Computed values

With MACE-MPA-0 (machine-learned potential), we obtain for cubic PbTiO3 (space group Pm-3m) (remark: without LO-TO splitting) a highest phonon wavenumber at q = 0 (without LO–TO splitting) of 458 cm-1. In experiments on PbTiO3 (tetragonal perovskite, P4mm), the highest zone-centre phonon is 626.8 cm⁻¹ (ceramic, 300 K, unpolarised Raman).

Calculations on GaAl3O6 (space group Cm) (+1% biaxial strain in the (100) plane) with PBE yield a hole effective mass (harmonic mean over directions) of 3.572 mₑ, a ΔE vs. the undeformed cell of 1.607 meV per atom and a mean in-plane stress σ∥ (positive = tensile) of 2.736 GPa.

With rSCAN, we obtain for HfGeO4 (space group Pmmm) a computed bandgap of 1.47 eV.

Calculations on TaNbP2 (space group Imm2) (-1.2% biaxial strain in the (010) plane) with PBE yield a volume per atom of 15.7 Å³/atom.

With HSE06+D3(BJ), we obtain for Na3Cl2Br (space group P-6m2) ((0001) plane strained biaxially by -3%) a computed bandgap of 5.15 eV.

With SevenNet-0 (machine-learned potential), we obtain for RuSi2 (space group Fm-3m) (on the lattice of NiSi2) (remark: without LO-TO splitting) a highest phonon wavenumber at q = 0 (without LO–TO splitting) of 304 cm-1.

With PBEsol, we obtain for HfNb3N4 (space group P-6m2) a unit-cell parameter a of 2.988 Å, a c-axis length of 11.00 Å, a mass per unit volume of 10.02 g/cc, a mean NN distance of 2.195 Å, a d_min(Hf–first shell) of 2.232 Å and a maximum first-shell bond length around hafnium of 2.232 Å.

Calculations on FeRu (space group P4/mmm) with MACE-MPA-0 (machine-learned potential) (remark: without LO-TO splitting) yield a highest phonon wavenumber at q = 0 (without LO–TO splitting) of 159 cm-1.